Q: What does r2SCAN give for orthorhombic osmium diboride (at 4 GPa)?
A: The average DOS within approximately ±0.2 eV of the Fermi level is 0.185 states/eV per atom and the melting point is 2209 K.
In experiments on OsB2 (Pmmn) at ambient pressure, the melting point is 2140 K (roughly).

Q: What does r2SCAN give for B2 ruthenium aluminide (at 3 GPa)?
A: The average DOS within approximately ±0.2 eV of the Fermi level is 0.743 states/eV per atom, the mean Fermi velocity ⟨vF⟩ is 5.904 10⁵ m/s and the melting point is 2810 K.
As measured, RuAl (Pm-3m) at ambient pressure has a melting point of 2323 K.